Simulation summary

trigonal Ge3C [P3m1, #156]; DFT (PBEsol); cell parameter a 3.611 Å; c lattice constant 12.11 Å; ρ 5.586 g/cm³; average nearest-neighbor distance ⟨dNN⟩ 2.145 Å; distance from carbon to the closest atom in its first coordination shell 1.992 Å; longest C bond length in the first coordination shell 2.162 Å
cubic manganese gallium nitride (Mn3GaN) [Pm-3m, #221]; RPBE; average volume per atom 11.0 Å3/atom [experimental value: volume 11.85 Å³/atom (diffraction)]